Computed values

- In5AsSb4 (Cmmm): DFT (PBEsol) density of states within about 0.2 eV of the Fermi level 0.465 states/eV per atom
- CdNi₅ (P-62m): PBEsol+SOC density of states within about 0.2 eV of the Fermi level 1.505 states/eV per atom, largest spin moment on one atom 0.507 μB, largest orbital moment on one atom, in size 0.048 μB
- Zr₂PdLi₃Al₂ (P3m1): DFT (PBEsol) density of states within about 0.2 eV of the Fermi level 0.596 states/eV per atom
- Pb₂Cr₃As₂O₂ (I-4m2), ε_biax = -1% in the (001) plane: TM density of states within about 0.2 eV of the Fermi level 0.562 states/eV per atom, spin polarisation near the Fermi level 55.61 %, largest spin moment on one atom 3.124 μB
- W₂Mo₂CrC₅ (Amm2), ε_biax = -3% in the (001) plane: r²SCAN-L density of states within about 0.2 eV of the Fermi level 0.199 states/eV per atom
- Ti₂CrIr₂CuGa₂ (P-4m2): DFT (LDA) density of states within about 0.2 eV of the Fermi level 0.570 states/eV per atom, spin polarisation near the Fermi level -45.77 %, largest spin moment on one atom 1.032 μB
- ZrMo₃ (Immm), using the TiMo₃ cell parameters: DFT (r2SCAN) density of states within about 0.2 eV of the Fermi level 0.545 states/eV per atom, mean Fermi velocity 6.828 10⁵ m/s
- ScPtCuGa (F-43m): DFT (PBEsol) density of states within about 0.2 eV of the Fermi level 0.468 states/eV per atom, mean Fermi velocity 5.631 10⁵ m/s
- V₅Ru (P4/mmm): SCAN density of states within about 0.2 eV of the Fermi level 0.905 states/eV per atom
- CdLaAu₂Zn₂ (P-3m1), uniaxial [11-20] strain of +0.75%: DFT (r2SCAN) density of states within about 0.2 eV of the Fermi level 0.508 states/eV per atom, energy relative to the unstrained cell 0.378 meV/atom, uniaxial stress, positive in tension 0.744 GPa
- Sc₂TeS (R-3m): PBEsol+U density of states within about 0.2 eV of the Fermi level 0.461 states/eV per atom, mean Fermi velocity 2.866 10⁵ m/s
- Cr3Si (Pm-3n), +3% biaxial strain in the (001) plane, other dimensions held: r²SCAN-L density of states within about 0.2 eV of the Fermi level 0.749 states/eV per atom, energy relative to the unstrained cell 37.41 meV/atom, mean in-plane stress, positive in tension 16.55 GPa
- CaLaNi₄Ge₄ (P4/mmm): DFT (r2SCAN) density of states within about 0.2 eV of the Fermi level 0.705 states/eV per atom
- YFe₂ (Fd-3m): DFT (PBEsol) density of states within about 0.2 eV of the Fermi level 0.954 states/eV per atom, spin polarisation near the Fermi level 0.66 %, largest spin moment on one atom 1.696 μB; vs expt.: ordered moment 1.77 μB (cubic, for Fe, from net magnetization and neutron Y moment)
- Sn₂TiTe₂Se₄ (C2/m): rev-vdW-DF2 (remark: doubtful: it relaxed to a cell whose proportions differ from the given one's by over 8%) density of states within about 0.2 eV of the Fermi level 0.655 states/eV per atom
- CoAl₅ (P-3m1), using the PtAl₅ cell parameters: MS-PBEl density of states within about 0.2 eV of the Fermi level 0.471 states/eV per atom, spin polarisation near the Fermi level -25.63 %, largest spin moment on one atom 0.938 μB
- ZrAgZn (P-62m), sheared by +3.6% between the [0001] and [1-100] axes: WC density of states within about 0.2 eV of the Fermi level 0.814 states/eV per atom
- iron monoboride (I4₁/amd), external pressure of 10 GPa: PBEsol+SOC density of states within about 0.2 eV of the Fermi level 0.715 states/eV per atom, largest spin moment on one atom 1.321 μB, largest orbital moment on one atom, in size 0.029 μB; vs expt.: FeB (Pnma) at ambient pressure: ordered moment 1.1 μB (for Fe, 4 K, magnetisation)
- Sr₄Zn (I4/mmm), ε_biax = +2.4% in the (100) plane: DFT (r2SCAN) density of states within about 0.2 eV of the Fermi level 1.046 states/eV per atom, energy relative to the unstrained cell 6.991 meV/atom, mean in-plane stress, positive in tension 0.946 GPa
- HfZrFe₇ (Cm): SCAN+rVV10 density of states within about 0.2 eV of the Fermi level 0.592 states/eV per atom, spin polarisation near the Fermi level -12.14 %, largest spin moment on one atom 2.534 μB
- Ca₂Ni₃CuSnSi (P3m1), using the Ca₂Ni₃CuSiGe cell parameters: DFT (r2SCAN) density of states within about 0.2 eV of the Fermi level 0.496 states/eV per atom, shear modulus (Hill average) 41.17 GPa, Young's modulus (Hill average) 107.4 GPa, elastic constant C11 213.2 GPa, elastic constant C12 90.45 GPa, elastic constant C13 41.77 GPa
- Ta₂Au (I4/mmm): DFT (PBEsol) density of states within about 0.2 eV of the Fermi level 0.593 states/eV per atom, mean Fermi velocity 5.693 10⁵ m/s
- Cs₂CuCl₃Br (I4mm): EV93 density of states within about 0.2 eV of the Fermi level 0.519 states/eV per atom
- Hf₂NbS₅Te (Cm), uniaxially strained by -1.5% along [100], zero transverse strain: rev-vdW-DF2 density of states within about 0.2 eV of the Fermi level 0.388 states/eV per atom, energy relative to the unstrained cell 2.218 meV/atom, uniaxial stress, positive in tension -1.987 GPa
- CoPt₃ (P4/mmm): rSCAN density of states within about 0.2 eV of the Fermi level 0.849 states/eV per atom, mean Fermi velocity 4.752 10⁵ m/s, spin polarisation near the Fermi level -43.14 %, shear modulus (Hill average) 94.25 GPa, Young's modulus (Hill average) 251.1 GPa, elastic constant C11 446.4 GPa
- Ca₂Zn₇Al (P-4m2): DFT (r2SCAN) density of states within about 0.2 eV of the Fermi level 0.439 states/eV per atom
- Ti₂TaNbC₃ (Cm): DFT (r2SCAN) density of states within about 0.2 eV of the Fermi level 0.334 states/eV per atom
- Cr₃W₂ (C2/m): DFT (LDA) density of states within about 0.2 eV of the Fermi level 0.676 states/eV per atom
- FePTe₄ (C2/m): DFT (LDA) density of states within about 0.2 eV of the Fermi level 0.654 states/eV per atom
- Ti₃TaMg₂C₂ (P3m1): DFT (LDA) density of states within about 0.2 eV of the Fermi level 0.813 states/eV per atom
- Ga₃BN₂As₂ (Pm): DFT (r2SCAN) density of states within about 0.2 eV of the Fermi level 0.016 states/eV per atom
- LiScZrCoCu₂Al₃ (Pm): DFT (r2SCAN) density of states within about 0.2 eV of the Fermi level 0.687 states/eV per atom, shear modulus (Hill average) 42.19 GPa, Young's modulus (Hill average) 110.7 GPa, Poisson's ratio (Hill average) 0.312, longitudinal speed of sound in a polycrystal 5.666 km/s, transverse speed of sound in a polycrystal 2.959 km/s